Simulation summary

Q: What does PBEsol give for chalcopyrite CuAlSe2 (-1.5% (001) biaxial strain)?
A: The calculated smallest direct gap is 1.030 eV.
When unstrained CuAlSe2 (I-42d) is measured, the band gap is 2.5 eV (optical absorption and thermoreflectance).

Q: What does PET-OMat-S (machine-learned potential) give for Y2GaAlP4 (Cm)?
A: The formation energy is -0.68 eV per atom.

Task: estimate the Stillinger-Weber (force field) result for zinc-blende ZnS (F-43m) (+1% biaxial strain in the (001) plane).
Answer: elastic strain energy 1.015 meV/atom and direction-averaged in-plane stress σip (positive for tension) 0.813 GPa

Task: estimate the HSE06 result for Pb4SSeTe2 (C2/m).
Answer: calculated band gap 0.80 eV

Task: estimate the PBE result for Nb7MoN8 (Pmm2) (+1.6% (010) biaxial strain).
Answer: average DOS within approximately ±0.4 eV of the Fermi level 0.262 states/eV per atom, elastic strain energy 10.99 meV/atom and direction-averaged in-plane stress σip (positive for tension) 10.27 GPa

Q: What does LDA give for PtCu3Sn4 (P2/m)?
A: The average DOS within approximately ±0.2 eV of the Fermi level is 0.322 states/eV per atom.

Q: What does PBE give for ScInN2 (P4/nmm)?
A: The hole effective mass (harmonic mean over directions) is 0.512 m_e, the G_VRH is 112.3 GPa, the modulus of elasticity (Hill average) is 278.1 GPa, the elastic tensor component C11 is 346.8 GPa and the elastic tensor component C12 is 64.61 GPa.

Task: estimate the PBE result for GeTaNbO6 (P42nm).
Answer: calculated band gap 0.89 eV

Task: estimate the r2SCAN result for cubic CsPbBr3 (Pm-3m) (+1.5% uniaxial strain along [110]).
Answer: volume 41.9 Å^3/atom
Experiment gives unstrained CsPbBr3 (Pm-3m) a volume of 40.45 Å³/atom (diffraction).

Q: What does PET-MAD-S 1.6 (machine-learned potential) give for beta-Ti3Au (Pm-3n) (+1.6% biaxial strain in the (001) plane, other dimensions held)?
A: The elastic strain energy is 8.496 meV/atom and the direction-averaged in-plane stress σip (positive for tension) is 5.029 GPa.

Task: estimate the WC result for CdCoO3 (P4/mmm) (at 8 GPa).
Answer: average DOS within approximately ±0.2 eV of the Fermi level 0.621 states/eV per atom, near-EF spin polarization -74.19 % and highest spin magnetic moment among all atomic sites 1.599 μ_B

Task: estimate the PBEsol result for InGaAl4N6 (P3m1) (+1.6% (11-20) biaxial strain).
Answer: volume 11.7 Å^3/atom

Task: estimate the PBEsol result for Cu3Au-type TiPt3.
Answer: Poisson's ratio from the Hill-averaged bulk and shear moduli 0.297, longitudinal wave speed cL in a polycrystal 4.953 km s⁻¹, vt (polycrystal) 2.662 km s⁻¹ and θD from the mean sound velocity 360.4 K

Q: What does PBE give for WTi3Si2Ge2 (Pmm2)?
A: The average DOS within approximately ±0.2 eV of the Fermi level is 0.511 states/eV per atom.

Q: What does PBEsol give for WZrSe3Te (P3m1) (remark: doubtful: it includes the strain energy of another functional's geometry)?
A: The formation energy is -0.68 eV per atom.

Task: estimate the GFN1-xTB (tight binding) result for CuAu-I Ga0.5Al0.5As.
Answer: volume 22.8 Å^3/atom

Q: What does PBEsol give for Co3Ge2 (P-6m2)?
A: The elastic tensor component C13 is 103.2 GPa, the elastic tensor component C33 is 367.4 GPa, the elastic tensor component C44 is 64.71 GPa, the highest spin magnetic moment among all atomic sites is 0.786 μ_B, the Poisson's ratio from the Hill-averaged bulk and shear moduli is 0.327 and the longitudinal wave speed cL in a polycrystal is 5.800 km s⁻¹.

Q: What does PBE+D3(BJ) give for WMo3Se8 (P-6m2) (+0.5% uniaxial strain along [1-100])?
A: The elastic strain energy is 0.273 meV/atom and the longitudinal stress in uniaxial tension (+) or compression (−) is 0.883 GPa.

Task: estimate the CHGNet 0.3.0+D3(BJ) (machine-learned potential) result for 4H-SiC (-0.75% (0001) biaxial strain).
Answer: volume 10.2 Å^3/atom
When unstrained SiC (R3m) is measured, the volume is 10.33 Å³/atom (diffraction).

Q: What does r²SCANh give for Sc2BiAlO6 (R3)?
A: The calculated band gap is 3.60 eV.

Q: What does PBE+U give for Ni2Ga6B4O17 (Cm)?
A: The formation energy is -2.32 eV per atom.

Task: estimate the PET-OMat-S (machine-learned potential) result for TaVCN (P3m1) (+3% (10-10) biaxial strain).
Answer: volume 10.6 Å^3/atom

Task: estimate the PBE result for In6Se7 (P21/m) (+2% uniaxial deformation along [100], cell otherwise fixed).
Answer: elastic strain energy 1.889 meV/atom and longitudinal stress in uniaxial tension (+) or compression (−) 1.165 GPa

Q: What does r²SCAN+rVV10 give for WP2 (Pa-3) (remark: doubtful: it includes the strain energy of another functional's geometry)?
A: The formation energy is 0.38 eV per atom.

Q: What does SCAN give for Ga2AlP2Sb (P3m1) (remark: doubtful: so small a gap may close between the k-points)?
A: The calculated band gap is 0.08 eV.

Task: estimate the SevenNet-0 (machine-learned potential) result for ordered Ga0.25Al0.75N (Pm) (+2.25% (001) biaxial strain).
Answer: volume 11.2 Å^3/atom

Task: estimate the PBE result for Co3PO4F3 (R3).
Answer: magnetization M 0.82 μ_B/atom

Task: estimate the r2SCAN result for Cd3Se2Te (P3m1) (P3m1 order with 17% unlike pairs).
Answer: formation energy -0.67 eV per atom

Q: What does PW91 give for Pb2ScBiO6 (P4/mmm) (remark: doubtful: it includes the strain energy of another functional's geometry)?
A: The formation energy is -1.54 eV per atom.

Q: What does rev-vdW-DF2 give for Zr2Ge2PI (P4mm)?
A: The calculated band gap is 0.00 eV.

Q: What does PBEsol give for RbLaAsCl (R3m) (-0.5% (0001) biaxial strain)?
A: The volume is 32.6 Å^3/atom.

Task: estimate the PBE result for ordered ZnS0.75Te0.25 (Cm) (at 2 GPa).
Answer: volume 21.7 Å^3/atom